| formula | symmetry | system | method | result | experimental value |
|---|---|---|---|---|---|
| BaPb$_{3}$S$_{4}$ | I4/mmm, No. 139 | - | r2SCAN+rVV10, averaged at 300 K | mean hole effective mass m$_{h}$* 0.20 mₑ | - |
| MgPt$_{5}$P | P4/mmm, No. 123 | - | r2SCAN | ΔE$_{f}$ -0.6 eV per atom | - |
| rutile VO$_{2}$ | - | - | r2SCAN+rVV10 | optical transmission window width above the lowest-energy plasmon 0.55 eV; width of the spectral range with hyperbolic behavior 0.00 eV; CIE 1976 a,b chroma 22; perceptual lightness L* 40; a* value -6; CIE 1976 colour parameter b* -21 | - |
| K$_{3}$BP$_{2}$ | Immm, No. 71 | - | r2SCAN+rVV10 | atomic volume 29 Å3/atom | K3BP2 (C2/c): volume = 29.20 Å³/atom (diffraction) |
| KSrNb$_{2}$O$_{6}$ | Fm$\bar{3}$m, No. 225 | - | r2SCAN, from the optical spectrum | Drude plasma frequency 3.89 eV | - |
| K$_{3}$NaH$_{4}$ | Pm$\bar{3}$m, No. 221 | - | rev-vdW-DF2 | ΔE$_{f}$ -0.2 eV per atom | - |
| anatase-type SnO$_{2}$ | - | - | HSE06 | calculated band gap E$_{g}$ 3.5 eV | SnO2 (phase not stated): band gap = 3.6 eV (macroscopic bulk) |
| PtZnSn | F$\bar{4}$3m, No. 216 | wavelength: 633, thickness: 10 | PBEsol | CIE 1976 colour parameter b* 32; CIE 1976 a,b chroma 33; α$_{sol}$ (flat surface) 25 %; visible light transmittance of a film 10 nm thick 56 %; width of the spectral range with hyperbolic behavior 0.00 eV; reflectance contrast between polarisations at 633 nm 0 points | - |
| Ti5Tc2Zn | P4/mmm | - | linear response in PBEsol | electron-phonon mass enhancement parameter λ 0.72 | - |
| NbS$_{3}$-I | P$\bar{1}$, No. 2 | - | r2SCAN+D4 | smallest energy separation to the next band among states near the valence band maximum 0.04 eV; minimum eigenvalue of the hole effective-mass tensor 1.52 mₑ; highest hole effective mass in any crystal direction 10.96 mₑ; vertical energy spacing from the valence band edge to the next band below 0.60 eV; in-plane electron effective mass anisotropy ratio (max/min) 2.1; smallest principal electron effective mass in the layer plane 0.32 mₑ | - |
| bixbyite-type Cr$_{2}$O$_{3}$ | - | - | r2SCAN+U | maximum on-site magnetic moment 2.49 μ_B; μ_0M_s 1.39 T; min(E$_{non}$-FM) − E$_{FM}$ 6 meV per magnetic atom | Cr2O3 (corundum, R-3c): ordered moment = 2.76 μB (for Cr) |
| KNa$_{2}$NiGe$_{3}$ | Cmcm, No. 63 | - | r2SCAN+rVV10, from the Fermi surface | average plasma frequency ω$_{p}$ 2.65 eV | - |
| Cs3As5O9 | P31m | - | r2SCAN+rVV10 | total magnetic moment per atom 0.0 Bohr magnetons per atom | - |
| Th$_{2}$IrGe$_{2}$ | C2/m, No. 12 | - | r2SCAN | atomic volume 23 Å3/atom | - |
| MoRe$_{2}$Se$_{4}$ | P$\bar{1}$, No. 2 | - | r2SCAN+rVV10 | electron band mass 1.41 mₑ | - |
| YTi$_{2}$O$_{5}$F | P2$_{1}$/m, No. 11 | - | r2SCAN | highest zone-centre vibrational wavenumber excluding the longitudinal-optical (LO) shift 810 cm⁻¹; phonon frequency ω of the strongest Raman-active mode with 120 < ω < 400 cm⁻¹ 173 cm⁻¹; absolute Raman efficiency of the dominant line in the 120–400 cm⁻¹ window 680.4 10⁻⁹ per cm and steradian; total Raman scattering efficiency in the 120–400 cm⁻¹ range (excluding LO modes) 1975.3 10⁻⁹ per cm and steradian; peak area of the strongest Raman mode in the 120–400 cm⁻¹ region normalized to the area of the entire spectrum 23 % | - |